1. Ruddlesden–Popper KLaTiO$_4$: PBEsol theoretical band gap 2.44 eV [experimental value: band gap = 4.09 eV (powder)]
2. SnGe9 [Cm]: PBEsol (remark: doubtful: it relaxed to a cell whose proportions differ from the given one's by over 8%) electronic density of states near the Fermi level (within about 0.4 eV) 0.062 states/eV per atom
3. alpha-MoSi2 [I4/mmm], (001) surface, 15.7 Å film: PBE surface energy γ 2.31 J/m²
4. Mo1 Se1 Te1 [R3m], nanosheet, thickness 1 layer: r²SCAN (remark: doubtful: it includes the strain energy of another functional's geometry) E$_f$ -0.49 eV per atom
5. Ti3WAl8 [Amm2], neutral W-on-Ti antisite (site 1 of 3), 36-atom cell, from the pure elements: PET-MAD-S 1.6 (machine-learned potential) E$_f$ 1.32 eV
6. As2 Sr1 Zr1 [R-3m], neutral Sr vacancy (V$_\text{Sr}$), 28-site supercell: PBEsol mean outward displacement of first-shell atoms from the defect site -0.042 Å, greatest distance moved by any host atom 0.091 Å
7. S2 Se2 Ta1 W1 [P-6m2], neutral Se-on-S antisite defect (Se$_\text{S}$), 24-atom supercell, referenced to the pure elements: PBE+D3(BJ) E$_f$ 0.45 eV
8. zinc-blende GaBi [F-43m], (110) surface, 4.6 Å film: PBE EA 3.79 eV
9. Pd2 Si2 Th1, (100)-oriented film, approximately 10 Å thick, with Mn on the outermost Pd sites: r²SCAN electronic density of states near the Fermi level (within about 0.2 eV) 0.541 states/eV per atom, spin polarization near E$_F$ 7.87 %, largest on-site spin moment 3.425 μB
10. Cu1 Se1 [P4/nmm], nanosheet, thickness 1 layer: PBE+D3(BJ) electronic density of states near the Fermi level (within about 0.2 eV) 0.636 states/eV per atom
11. Ca2 F6 Sr1 [Immm]: PBE conduction-band effective mass 0.54 m₀
12. Ga1 Ru3(0001) surface [P6$_3$/mmc], d$_{slab}$ = 6.5 Å: PBE mean nearest-neighbour distance 2.626 Å, film thickness measured between the outermost atomic centers 4.843 Å, min. internuclear distance 2.592 Å
13. Se6 Ti1 Zr2 [C2/m]: rev-vdW-DF2 electronic density of states near the Fermi level (within about 0.4 eV) 0.252 states/eV per atom
14. Na2FBr [R-3m], neutral Na vacancy, 52-atom cell, from the pure elements: PBEsol E$_f$ 3.32 eV
15. Fe1 Ta3 [Fm-3m]: EAM (force field) Debye temperature (elastic) 225.7 K
16. Al1 As5 Ga2 In2 [Cm]: PBEsol a-axis lattice constant 21.49 Å, cell length b 4.128 Å, c-axis lattice parameter 5.830 Å, ρ$_{calc}$ 5.139 g/cm3, mean nearest-neighbour distance 2.490 Å, β angle of the conventional unit cell 105.7 °
17. Mo3 S8 Ta1, nanosheet: revPBE (remark: doubtful: it includes the strain energy of another functional's geometry) E$_f$ -0.85 eV per atom
18. Ga1 Sb1 Ti1(100) surface [Fdd2], d$_{slab}$ = 5.3 Å: rev-vdW-DF2 (remark: doubtful: it includes the strain energy of another functional's geometry) surface energy γ 0.88 J/m²
19. ordered GaP$_{0.2}$As$_{0.8}$ [R3m], Hg-for-Ga substitution (Hg$_\text{Ga}$) (site 3 of 5), 1 out of 15: PBE theoretical HOMO-LUMO energy gap ΔE$_{HL}$ 0.000 eV
20. Sb2 Sn1 Te4 [R-3m], nanosheet, 2-layer slab: r2SCAN+rVV10 ionization potential (IP) 4.72 eV
21. α-SnO [P4/nmm], sheet, 3 layers: LDA energy of cleavage 0.50 J/m²
22. Mo4 S1 Se3 Te4, nanosheet: PBE0@PBE theoretical band gap 2.48 eV
23. Co1 Fe1(110) surface [Pm-3m], d$_{slab}$ = 4.0 Å: PBE electronic density of states near the Fermi level (within about 0.2 eV) 0.786 states/eV per atom, spin polarization near E$_F$ -52.67 %, largest on-site spin moment 2.803 μB
24. Mg2SnBr6 [C2/m]: revPBE+D3(BJ) conduction-band effective mass 3.09 m₀